First-principles data

According to r2SCAN+rVV10, Sc7Au2Te2 (Imm2) has a volume of 22.8 Å³/atom.
At the DFT-r2SCAN level, TlPrS2 (R-3m) shows a volume of 28.7 Å³/atom.
At the DFT-r2SCAN level, Tm3Pt5 (Cmcm, No. 63) shows a volume of 18.8 Å³/atom.
According to r2SCAN+U, Zn2FeTi2AsP6O24 (R3, No. 146) has a volume of 12.3 Å³/atom.
At the r2SCAN+rVV10 level, rock-salt InN (Fm-3m, No. 225) shows a volume of 12.5 Å³/atom. Measurements on InN (P63mc) find a volume of 15.39 Å³/atom (diffraction).
At the DFT-r2SCAN level, Mg36Ir17Ag (P4/mmm, No. 123) shows a volume of 16.7 Å³/atom.
According to DFT-r2SCAN, Sr3In3Ga2 (Cmcm) has a volume of 28.9 Å³/atom.
At the DFT-r2SCAN level, ZrMo2 Laves phase shows a volume of 18.2 Å³/atom. Experiment gives ZrMo2 (Fd-3m) a volume of 17.92 Å³/atom (diffraction).
At the DFT-r2SCAN level, Ba5Ti2W2O15 (P-3m1, No. 164) shows a volume of 13.6 Å³/atom.
According to r2SCAN+U, Sr23MgNi24O72 (P1, No. 1) (no spin) has a volume of 12.0 Å³/atom.
At the DFT-r2SCAN level, BiInTe (P-3m1, No. 164) shows a volume of 38.1 Å³/atom.
At the r2SCAN+rVV10 level, Zn4BeS5 (I-4m2) shows a volume of 18.3 Å³/atom.
At the DFT-r2SCAN level, HfTaV4 (P4/mmm, No. 123) shows a volume of 16.2 Å³/atom.
According to r2SCAN+rVV10, Cd24Be7GaSe32 (P-43m) has a volume of 25.5 Å³/atom.
According to DFT-HSE06, CaCu3Ni4V16O48 (C2) has a volume of 13.5 Å³/atom.
According to DFT-HSE06, ordered In1.75Ga0.25O3 (C2/c, No. 15) has a volume of 12.6 Å³/atom.
At the DFT-r2SCAN level, Ba24Bi15NbO64 (R3m, No. 160) shows a volume of 18.5 Å³/atom.
According to r2SCAN+D4, Si2S (Cmcm, No. 63) has a volume of 21.3 Å³/atom.
According to r2SCAN+U, Co2FeO4 (P4322, No. 95) has a volume of 10.6 Å³/atom.
According to r2SCAN+rVV10, D022 NbAl3 has a volume of 15.7 Å³/atom.
At the HSE06+D3 level, In2SnSe (I-42d) shows a volume of 31.6 Å³/atom.
According to r2SCAN+D4, Pt2S3 (R-3m, No. 166) has a volume of 18.2 Å³/atom.
According to DFT-r2SCAN, LiAsO3 (R3c) has a volume of 8.6 Å³/atom. As measured, LiAsO3 (R-3) has a volume of 9.48 Å³/atom (diffraction).
At the r2SCAN+rVV10 level, AgTe5 (Cmcm, No. 63) shows a volume of 29.4 Å³/atom.